Computed values

L10 NiPt in P4/mmm / vdW-DF-cx / density of states within about 0.2 eV of the Fermi level: 1.557 states/eV per atom / mean Fermi velocity: 3.183 10⁵ m/s / spin polarisation near the Fermi level: -49.32 % / largest spin moment on one atom: 0.713 μB; vs observed: Ni0.5Pt0.5 (alloy, Fm-3m): ordered moment 0.28 μB (for Ni, magnetic diffuse neutron scattering)
fcc Ti, (111)-oriented surface, 4.7 Å film / PBEsol / density of states within about 0.2 eV of the Fermi level: 2.143 states/eV per atom
VC in P-6m2, (11-20) surface, 9.8 Å film / r2SCAN / density of states within about 0.2 eV of the Fermi level: 0.555 states/eV per atom / spin polarisation near the Fermi level: -11.36 % / largest spin moment on one atom: 0.851 μB
WMoSi<sub>4</sub> in No. 123, (110)-oriented surface, 9.1 Å film / PBE / density of states within about 0.2 eV of the Fermi level: 0.480 states/eV per atom
Pd<sub>2</sub>SnGe in No. 31 / LDA / density of states within about 0.2 eV of the Fermi level: 0.229 states/eV per atom
FeB-type HfSi in No. 62, (100)-oriented surface, 6.8 Å film / PBEsol (remark: doubtful: the k-mesh, or the interpolation on it, may be too coarse) / density of states within about 0.2 eV of the Fermi level: 0.466 states/eV per atom
RuAl, (110) film, about 11 Å thick, with Ta for the outermost Al / PBE (remark: doubtful) / density of states within about 0.2 eV of the Fermi level: 0.705 states/eV per atom
NiAl<sub>2</sub>, (001) surface slab, about 12 Å thick ({001} on the underlying tetragonal axes), with In for the outermost Al / PBE / density of states within about 0.2 eV of the Fermi level: 0.534 states/eV per atom
Ca<sub>2</sub>MgPdZn in No. 44 / PBEsol / density of states within about 0.2 eV of the Fermi level: 0.587 states/eV per atom
Li5Al4 in P-3m1, (10-10) surface, 3.8 Å film / PBE / density of states within about 0.2 eV of the Fermi level: 0.363 states/eV per atom
PdSn in No. 62, (001)-oriented surface, 12.6 Å film / LDA / density of states within about 0.2 eV of the Fermi level: 0.480 states/eV per atom
AuCu<sub>2</sub>Sn<sub>3</sub> in No. 12, (110)-oriented surface, 12.4 Å film / PBEsol / density of states within about 0.2 eV of the Fermi level: 0.427 states/eV per atom